Compound	Symmetry	Method	Remark	Result	observed
MgCo₂B₂	I4/mmm	the RPA on formation and cohesion (on PBEsol's orbitals)	from ferromagnetic hcp Co	energy of formation from the elements within the RPA -0.24 eV atom⁻¹	-
fcc scandium dihydride	-	the RPA on formation and cohesion (on PBE's orbitals)	-	energy of formation from the elements within the RPA -0.68 eV atom⁻¹; RPA cohesive energy 3.46 eV atom⁻¹	formation enthalpy = -201 kJ/mol, or -0.693 eV per atom
NaBaIrH₆	F4̄3m	the RPA on formation and cohesion (on PBE's orbitals)	-	energy of formation from the elements within the RPA -0.54 eV atom⁻¹; RPA cohesive energy 3.18 eV atom⁻¹	-